1. GeLi2PbS4 (I-42m, tetragonal): GGA-PBE lattice constant a 6.540 Å, lattice constant c 7.989 Å; vs measured: a = 6.522, c = 7.76 Å
2. chromium heminitride (P-31m, trigonal): GGA-PBEsol volume 9.3 Å³/atom; vs measured: volume = 9.97 Å³/atom (diffraction)
3. long-period superstructure epsilon-Cu3Sn: MACE-MPA-0 (a learned potential that was trained on PBE), at its own relaxed structure and not DFT's volume 14.4 Å³/atom; vs measured: volume = 14.29 Å³/atom (293 K, diffraction)
4. Zr2Ga (I4/mcm): BLYP energy of formation -0.39 eV/atom; vs measured: formation enthalpy = -160 kJ/mol (give or take 0.022, by direct synthesis calorimetry)
5. AsCNb2 MAX phase: LDA bulk modulus 233 GPa; vs measured: bulk modulus = 224 GPa (295 K, synchrotron X-ray diffraction in a diamond anvil cell to 41 GPa)
6. B2 TiNi (Pm-3m): OFR2 lattice constant a 2.976 Å; vs measured: a = 3.015 Å (B2, 298 K)
7. Cs3Cu2I5 (Pnma, orthorhombic): PBE0 energy of formation -1.21 eV/atom
8. C2MgNa2O6 (R-3, rhombohedral): GGA-PBE isotropic shear modulus 33.7 GPa, isotropic Young's modulus 85.5 GPa, isotropic Poisson's ratio 0.269, elastic constant C11 161 GPa, elastic constant C12 42.8 GPa, elastic constant C13 22.5 GPa